Simulation summary

Neutral antisite Zr on the Ti sublattice in ordered Zr0.5Ti0.5S2 (space group P-3m1, No. 164) (24 atoms per supercell) was studied in SCAN, where its calculated widest gap near the Fermi level equals 0.317 eV and its calculated gap between filled and empty levels equals 0.317 eV.
Within HSE06@PBE, the (100) surface of InGaN2 (space group Pmn21) (6.8 Å film) is found to have a calculated band gap of 1.80 eV. Experiment gives In0.5Ga0.5N (alloy, wurtzite, P63mc) a band gap of 1.75 eV (film, 295 K, optical absorption).
Ba-site Pb in Ba2TiMnO6 (space group Fm-3m, No. 225) (sublattice concentration 1/8) was studied in WC (remark: not the ground state), where its calculated widest gap near the Fermi level equals 0.920 eV and its calculated gap between filled and empty levels equals 0.920 eV.
CaMgGe2Si2 (space group R3m) was studied in PET-OMat-S (machine-learned potential) (remark: without LO-TO splitting), where its highest zone-center phonon equals 398 cm⁻¹.